Formula	Symmetry	Case	measured	Theory	Cell volume per atom [Å3/atom]
rhombohedral Na<sub>2</sub>BiVO<sub>6</sub>	R3	-	-	GGA-PBEsol	12
GeBiSbTe4	C2/m	-1.6% biaxial strain in the (001) plane	-	GGA-PBEsol	29
rhombohedral MnS	R-3m	-	MnS (F-43m): volume = 21.95 Å³/atom (diffraction)	SevenNet-0 (machine-learned potential)	17
CaF2-type NiSi<sub>2</sub>	-	uniaxial strain ∥ [001]: -1.5%	unstrained NiSi2 (Fm-3m): volume = 13.17 Å³/atom (diffraction)	r2SCAN meta-GGA	13
zincblende Si<sub>0.5</sub>Ge<sub>0.5</sub>	-	-	-	MACE-MPA-0 (machine-learned potential)	22
CrB	Cmcm	-1.6% biaxial strain in the (001) plane	unstrained CrB (Cmcm): volume = 8.50 Å³/atom (diffraction)	GGA-PBEsol	8
rhombohedral Li<sub>4</sub>Pd<sub>2</sub>AgAl	R-3m	-	-	GGA-PBEsol	14
HfWGe2Si2	C2	-	-	r2SCAN meta-GGA	16